Compound & Symmetry & Functional & Bulk modulus B [GPa] & lab value \\
\hline
Co$_{2}$PtCu$_{2}$ & P4/mmm & r2SCAN & 199 & - \\
gamma-Cu$_{2}$V$_{2}$O$_{7}$ & - & r²SCAN+U & 82 & bulk modulus = 67 GPa (give or take 8, at room temperature, by x-ray diffraction under pressure, on a single crystal) \\
Mn$_{6}$IrGe & Fm-3m & r2SCAN & 80 & - \\
lammerite (Cu$_{3}$(AsO$_{4}$)$_{2}$) & - & r²SCAN+U & 96 & - \\